Computed values

HSE06 ΔSCF on r2SCAN+rVV10 geometries predicts that a surface O atom (bonded to 3 Mg, and to Mg of the adsorbate; 0.1 Å above the adsorbate-free surface's top heavy atom; one of 2 alike) beside the adsorbed product of the step O-H* + O-Mg(C5H5)* → (O)2Mg* + CpH (earlier: MgCp2 binds at O-H and loses Cp as CpH) on hydroxylated MgO(111) surface with 13.1 bridging OH groups per nm² (adsorption density 1.09 nm⁻²) (remark: its lab check passed, but had no case like this; the product may have lower forms) has an O 1s core-electron binding energy (CEBE) from the adsorbate-free substrate's vacuum level on a scale anchored to one measured line of 531.55 eV and an O 1s binding energy shift relative to the substrate peak of -0.53 eV.

RPBE//r2SCAN+rVV10 gives the etch step (*N)2SiF2 + HF(g) + NH3(g) → (*N)SiF3 + *NH + NH3(g) (HF breaking the Si-N back bond, with NH3 as the proton's relay; once the site has reacted with 1 HF) on a-Si3N4 with 4.3 NH2/nm² and 4.3 NH/nm² (site: Si, initial bonds: F 1.59 Å, F 1.61 Å, N 1.73 Å, N 1.75 Å, bond broken: 1.75 Å, cell area: 1.16 nm²) (remark: not checked against measurements; its edge-sharing tetrahedra may be unusually reactive; one patch of a glass that a learned potential made; one site of one small amorphous model; the surface is metastable, as it has a lower form) a reaction energy from separated reactants to separated products of -1.10 eV, a ΔE_rxn from isolated reactants to adsorbed products (before desorption) of -1.20 eV and a desorption energy of the gas-phase product of 0.10 eV.

hybrid DFT (HSE06) predicts that H at an interstitial site in amorphous In-Ga-Zn oxide (In:Ga:Zn = 3:2:1 at. ratio) (site average) (remark: a learned potential made the glass; not checked against measurements; leaves out levels buried in the valence band, so may be too shallow; some of its traps are shallow in r2SCAN, and may ionise in a larger cell) has a filled Kohn-Sham defect level relative to the conduction band minimum (charge -1, as a hydroxyl beside two trapped electrons) of -0.70 eV.

HISS gives near-interfacial V_O defect with one N atom added, a-HfO2 on a-In3GaZn2O8 (2.9 angstroms inside the In3GaZn2O8 (amorphous) from interface 1) (remark: one site in one model; includes a wider rearrangement of the stack; a lower structure may be missing; not checked against measurements) a detachment energy of nitrogen as a free atom, with the charge state staying at +2 of 1.49 eV and a detachment energy of nitrogen as a free atom when the Fermi level lies at midgap of amorphous In3GaZn2O8 of 1.62 eV.

HSE06 on r2SCAN geometries predicts that an O atom (bonded to 1 In, 1 Ga and 2 Zn; to 3 Zn without the defect; 2.38 Å from the defect) at interstitial H (charge -1; as H on metal; nearest metals Zn at 1.6 Å, Zn at 1.9 Å, Zn at 2.8 Å, Zn at 3.0 Å and In at 3.1 Å) in non-crystalline In–Ga–Zn oxide with [In]:[Ga]:[Zn] = 2:1:3 (remark: such values missed their lab check; a learned potential made the glass; the structure isn't a minimum in HSE06; usually not the lowest form at this charge) has a ¹⁷O quadrupole coupling constant (C_Q) of -3.12 MHz.

r2SCAN on HSE06 geometries gives a substitutional C impurity at the O site in α-quartz SiO2 (P3_221) (charge -1, spin 1/2, about C1 symmetry, nucleus: O with 2 Si at 1.61 to 1.66 Å, 2.77 Å from the atom with the most spin) (remark: in a test radical the isotropic part was over 25% off the all-electron value) an isotropic ¹⁷O hyperfine constant A_iso of -3.39 MHz and an anisotropic ¹⁷O hyperfine coupling constant b (A∥ = a + 2b) of -3.17 MHz.

RPBE//r2SCAN+rVV10 predicts that the reaction Al* + 3 F* + H(Me2amd)(g) → Al vacancy + AlF2(Me2amd)(g) + HF(g) (Me2amd = N,N'-dimethylacetamidinate) at a top Al atom (originally bonded to 2 O and 2 F) on amorphous Al2O3 with 7.2×10¹⁴ F atoms/cm² (cell area 1.11 nm²) (remark: r2SCAN+rVV10 missed its lab check on which materials etch; one patch of a glass that a learned potential made; the surface is metastable, as it has a lower form) has an overall reaction energy, normalized per atom removed of 1.50 eV.

rev-vdW-DF2 gives adsorbed SiCl4 on Si-terminated CoSi2(111) (remark: this method missed its lab check) an adsorption energy ΔE_ads (exothermic negative) of -0.40 eV and an E_f [HCl(g)/SiH4(g)/H2(g) reference] of -3.56 eV.

a collision-limit estimate on r2SCAN-D4//PBE0-D3(BJ) gives the gas-phase reaction Co(acac)(cod) → Co(cod) + acac (acac: acetylacetonato, cod: 1,5-cyclooctadiene) (remark: not checked against measurements; a ground state's spin is unsure) a log10(k∞,max/s⁻¹) at 200 °C of -25.7, a log10(k∞,max/s⁻¹) at 300 °C of -17.8 and a log10(k∞,max/s⁻¹) at 400 °C of -12.2.

HSE06 on r2SCAN geometries predicts that an O atom (bonded to 4 Zn; 2.78 Å from the defect) at an O vacancy holding one H (charge -1; as H on metal; the missing O was bonded to 1 In, 1 Ga and 1 Zn; nearest metals Ga at 1.4 Å, In at 1.7 Å, Zn at 2.2 Å, Zn at 3.3 Å and In at 3.5 Å) in am-InGaZnO4 (remark: such values missed their lab check; a learned potential made the glass; metals trap two of the electrons, and in HSE06 such forms are almost never as stable as charge +1) has a ¹⁷O quadrupole coupling constant (C_Q) of 2.69 MHz.

When Hf3N4 (I-43d) is measured, the band gap is 2.05 eV (soft X-ray absorption and emission spectroscopy). r2SCAN+rVV10//rev-vdW-DF2 gives cubic Hf3N4 (I-43d) (remark: on a k-mesh that can miss the band edges) a calculated Eg of 1.39 eV.

DFT (r2SCAN) predicts that F_O in amorphous In-Ga oxide (In:Ga = 1:2) (O site with bonds to Ga (1.94, 1.97 Å) and In (2.19 Å) before defect formation, εF at the CBM, μ = ½E(F2) and ½E(O2)) (remark: a learned potential made the glass; not checked against measurements; one site in one model) has an energy of formation for charge state +1 of -1.45 eV.

r2SCAN-D4//ωB97X-D3(BJ) predicts that gaseous Ru(acac)3 (name: tris(acetylacetonato)ruthenium) (remark: not checked against measurements) has a vertical ionization energy of 6.24 eV, an IP_ad of 6.09 eV, a vertical EA of 1.42 eV, an electron affinity (adiabatic) of 1.57 eV and an anion vertical electron detachment energy (VEDE) of 1.70 eV.

ωB97M-V//ωB97X-D3(BJ) predicts that the gas-phase dissociation GeH2(NCMe) → GeH2 + MeCN (NCMe: acetonitrile) (remark: not checked against measurements) has a bond dissociation energy D_0 of 0.63 eV.

ωB97X-D3(BJ) gives gaseous CoF4⁺ (septet, cation of: cobalt tetrafluoride) (remark: a ground state's spin is unsure) a q_Hirshfeld(Co) of 0.86 e, a least positive Hirshfeld partial charge among the fluorine atoms of -0.04 e, a most positive F net atomic charge by Hirshfeld partitioning of 0.24 e, an unpaired spin population on cobalt from Hirshfeld analysis of 3.33, a lowest Hirshfeld spin population on a single F atom of 0.54 and a maximum Hirshfeld Nα − Nβ on one F atom of 1.04.

r2SCAN+rVV10 predicts that the band of the symmetric Si-Cl stretch of Cl bonded to Si (mixed with the Ge-Si stretch of Si bonded to three Cl and Ge; skeletal bend at Si bonded to three Cl and Ge; one mode per cell) at the reacting site after the step SiCl2(g) + Cl* → SiCl3* (at a surface Ge atom next to Si) on Cl:Si(001)-2×1 (simulation cell of 2.4 nm²) (remark: the product may have lower forms) has a bond length averaged over the stretching bonds of 2.036 angstrom, a k∥ (Cartesian, interatomic, along the bond) of 15.2 eV/Å² and a proportion of the band due to the named motion of 62 %.